Calculations on ordered In₀.₇₅Ga₀.₂₅P (space group P-43m) with DFT (LDA) (remark: doubtful: it includes the strain energy of another functional's geometry) yield a formation energy referenced to the F-43m phases of InP and GaP of 16.61 meV/atom.
Calculations on InGaAu2S6 (space group P1) with PET-MAD-S 1.6 (machine-learned potential) yield a K0 of 27 GPa.
Calculations on a (110)-oriented surface of BiNbTe₄ (space group Imma) (8.5 Å thick layer) with AM05 (remark: doubtful: it includes the strain energy of another functional's geometry) yield a γ_surf of 0.20 J m-2.
With MACE-MPA-0 (machine-learned potential), we obtain for LiMg₂Ag₃ (space group P-3m1) a transverse elastic wave velocity in the polycrystal of 1.749 km/s and a ΘD (elastic) of 223.3 K.
Calculations on a neutral tellurium-site vacancy in ordered GeS₀.₅Te₀.₅ (space group Cm) (-2% biaxial strain in the (100) plane (hexagonal {0001}), 36-atom supercell, referenced to the pure elements) with DFT-PBE (remark: doubtful: it includes the strain energy of another functional's geometry) yield an E_f of 1.78 eV.
With DFT-PBE, we obtain for a neutral molybdenum-site vacancy in a sheet of TaMoSe₄ (36-atom supercell, elemental reference states) an E_f of 4.29 eV.
With DFT-PBE, we obtain for Hf₃TaC₄ (space group P4/mmm) a DOS near EF (about ±0.4 eV) of 0.199 states/eV per atom.
With DFT-PBEsol, we obtain for a (10-10)-oriented surface of L11 NiCu (3.6 Å thick layer) a magnetization M of 0.27 Bohr magnetons per atom.
Calculations on a (100)-oriented surface of Ga₂AlP₃ (space group Imm2) (7.7 Å thick layer) with RPBE+D3 yield an IP of 5.46 eV.
With DFT-PBEsol, we obtain for a neutral molybdenum-site vacancy (next to 4 Mo and 4 Re) in Mo₃Re (space group P4/mmm) (32-atom host supercell, Re-rich regime) an E_f of 2.46 eV.
Calculations on the (100) surface of WMoSi4 (space group C2/m) (15.6 Å film) with DFT-PBE yield an electron work function of 4.49 eV.
Calculations on ordered Ge₀.₇₅Si₀.₂₅ (space group P-1) with PBE0@PBE yield a theoretical widest DOS gap near the Fermi level EF of 1.532 eV and a theoretical HOMO-LUMO gap of 1.532 eV.
With optB88-vdW, we obtain for a (010)-oriented surface of Mn₂Fe₃ (space group Fmmm) (7.8 Å thick layer) a DOS near EF (about ±0.2 eV) of 1.371 states/eV per atom, a spin polarisation in the vicinity of the Fermi level of 26.26 % and a largest local magnetic moment (spin contribution) of 2.505 μB.
Calculations on ordered In₀.₅Al₀.₂₅Ga₀.₂₅Sb (space group I-4) with DFT-r2SCAN (remark: doubtful: it includes the strain energy of another functional's geometry) yield a formation energy referenced to the I-42d phases of InGaSb₂ and InAlSb₂ of 1.032 meV/atom.
With PET-OMat-S (machine-learned potential), we obtain for Ta₂B (space group Pbcn) a K0 of 207 GPa.
Calculations on ordered Ta₀.₅Nb₀.₅WSe₄ (space group Pmm2) with PET-OMat-S (machine-learned potential) (remark: doubtful: it includes the strain energy of another functional's geometry) yield a formation energy of -0.66 eV per atom.
In the lab, NbC (Fm-3m) shows a work function of 3.8 eV. Calculations on the (001) surface of rock-salt NbC (space group Fm-3m) (11.2 Å film) with DFT-r2SCAN yield an electron work function of 3.60 eV.
With PET-OMat-S+D3(BJ) (machine-learned potential), we obtain for a sheet of In2PBr (space group Pmn21) (1 layer) a cleavage energy of 0.21 J m-2.
In the lab, SnO2 (P42/mnm) shows an ionisation energy of 7.9 eV (valence band maximum relative to vacuum). With PBE+D3(BJ), we obtain for a (100)-oriented surface of rutile SnO₂ (4.8 Å thick layer) an IP of 8.03 eV.
With EAM (force field), we obtain for Fe₇Co₅NiPt (space group Amm2) a K0 of 195 GPa.
With AM05, we obtain for a (110)-oriented surface of cubic BP (20.8 Å thick layer) a CBM depth below vacuum of 5.08 eV.
As measured, undoped HgO (montroydite, Pnma) has a band gap of 1.9 eV. Calculations on the neutral mercury self-interstitial in orthorhombic HgO (32 atoms/cell) with DFT-HSE06 yield a theoretical widest DOS gap near the Fermi level EF of 1.145 eV and a theoretical HOMO-LUMO gap of 1.105 eV.
With DFT-PBE, we obtain for MnFePdSi (space group F-43m) a DOS near EF (about ±0.4 eV) of 0.470 states/eV per atom, a spin polarisation in the vicinity of the Fermi level of 44.97 % and a largest local magnetic moment (spin contribution) of 3.148 μB.
Experimentally, CdSe (P63mc) has a longitudinal speed of sound of 3.68 km/s (polycrystal, 295 K, ultrasonic pulse-echo), a transverse speed of sound of 1.54 km/s (300 K) and a Debye temperature of 181 K. With MACE-MPA-0 (machine-learned potential), we obtain for zinc blende CdSe an aggregate compressional wave velocity VP of 3.250 km/s, a transverse elastic wave velocity in the polycrystal of 1.543 km/s and a ΘD (elastic) of 165.8 K.